{"formula": "ZnCa₂N", "sg": "Cmcm", "xc": "r²SCAN", "field gradient Vzz (Zn) [×10²¹ V/m²]": -6.44, "field gradient's asymmetry (Zn)": 0.17, "quadrupole coupling size (Zn) [MHz]": 19.0, "highest NQR line (Zn) [MHz]": 5.66, "field gradient Vzz (N) [×10²¹ V/m²]": -1.00, "field gradient's asymmetry (N)": 0.99}
{"formula": "Au₃Cu₂Pt", "sg": "C2/m", "xc": "r²SCAN", "permittivity at 633 nm (ε1)": -9.9, "permittivity at 633 nm (ε2)": 15}
{"formula": "RhLa₂Ca₂", "sg": "P4/mmm", "xc": "r²SCAN", "resistivity times mean free path along worst axis [×10⁻¹⁶ Ω m²]": 25.7}
{"formula": "ZrSc₅N₆", "sg": "C2/m", "xc": "r²SCAN", "colour CIELAB (L*)": 50, "colour CIELAB (a*)": -5, "colour CIELAB (b*)": -18, "colour CIELAB (C*)": 18}
{"formula": "AcRePO", "sg": "P4/nmm", "xc": "r²SCAN", "electrons per atom (filled shells, Ac 6d)": 1.4, "band centre from the Fermi level (filled shells, Ac 6d) [eV]": -3.78, "electrons per atom (filled shells, Ac 5f)": 0.5, "band centre from the Fermi level (filled shells, Ac 5f) [eV]": -3.23, "electrons per atom (filled shells, Re 5d)": 6.1, "band centre from the Fermi level (filled shells, Re 5d) [eV]": -2.68}
{"formula": "Cr₃P₂O₈", "sg": "P2₁/c", "xc": "HSE06", "computed least direct gap [eV]": 4.02}
{"formula": "RhMgY₂O₆", "sg": "P2₁/c", "xc": "r²SCAN", "computed band gap [eV]": 0.3}
{"formula": "SnY₂La", "sg": "P4/mmm", "xc": "r²SCAN", "nearest neighbours (La–Y) [Å]": 3.46, "nearest neighbours (Y–Sn) [Å]": 3.46}
{"formula": "3R-WS₂", "xc": "r²SCAN+rVV10", "hole mass (in the ab plane) [m_e]": 0.64, "hole mass (along c) [m_e]": 0.74, "experiment": "WS2 (single layer, P63/mmc): hole mass = 0.39 m_e (monolayer, film, 300 K, parabolic fit of ARPES bands), hole mass = 0.4 m_e (monolayer, film, 110 K, ARPES)"}
{"formula": "SnHf₂", "sg": "Cmmm", "xc": "r²SCAN", "mean Bader basin volume (Hf) [Å³]": 18.6, "mean Bader basin volume (Sn) [Å³]": 27.4}
{"formula": "ZnCoSc₄", "sg": "F4̄3m", "xc": "r²SCAN", "nearest neighbours (Sc–Co) [Å]": 2.54, "nearest neighbours (Zn–Zn) [Å]": 2.70, "nearest neighbours (Sc–Zn) [Å]": 3.01}
{"formula": "Gd6OsO12", "sg": "R-3", "xc": "r²SCAN", "effective density of valence states at 300 K [per cm³]": 1.9e+20, "distance to the next valence band of its spin [eV]": 0.09, "distance to the valence top of the other spin [eV]": 0.97}
{"formula": "AmPaBa₂O₆", "sg": "R3̄m", "xc": "r²SCAN", "energy above hull [meV/atom]": 29, "cohesive energy [eV/atom]": 6.37, "density [g/cm³]": 7.85, "formation energy with spin-orbit coupling [eV/atom]": -3.423}
{"formula": "Cs2Pd(SeO3)2", "sg": "C2/m", "xc": "r²SCAN", "distance to the next valence band [eV]": 0.18}
{"formula": "Ca2Al2Ge3", "sg": "C2/m", "xc": "r²SCAN", "mean Bader charge (Ca) [e]": 1.40, "mean Bader charge (Al) [e]": 1.65, "mean Bader charge (Ge) [e]": -2.03}
{"formula": "AuPd₃Ca₂Sb₄", "sg": "P4̄m2", "xc": "r²SCAN", "interband ε2 (3 eV)": 10, "interband ε2 (5 eV)": 7.6}